Calculated properties

| Formula | Symmetry | System | Functional | Mean atomic volume [Å3/atom] | expt. |
|---|---|---|---|---|---|
| BaYAgSe3 | #63 | - | GAM | 29 | volume 26.36 Å³/atom (diffraction) |
| Nb2Al | #139 | - | GGA-PBEsol | 17 | - |
| chalcopyrite cadmium germanium phosphide | - | +1% equibiaxial strain in (001) | r²SCAN | 23 | unstrained CdGeP2 (I-42d): volume 22.15 Å³/atom (diffraction) |
| AgCu5 | Cmmm | - | r²SCAN | 12 | - |
| Sc3Br2ClI6 | #8 | - | DFT-LDA | 37 | - |
| rubidium hexafluorohafnate (Rb2HfF6) | #164 | - | r²SCAN | 17 | volume 17.43 Å³/atom (diffraction) |
| YBiV2O8 | #119 | - | r²SCAN | 14 | - |
| LaYPt2 | #38 | +1.6% equibiaxial strain in (001) | GGA-PBEsol | 23 | - |
| HfIrAuIn | F-43m | - | GGA-PBEsol | 18 | - |
| ordered BaMgSe0.5S1.5 | #25 | - | r2SCAN+D3(BJ) | 26 | - |
| Sn2Pb2CGe3 | Pmm2 | - | HSE | 26 | - |
| Ir2MnAl | #123 | - | HSE | 14 | - |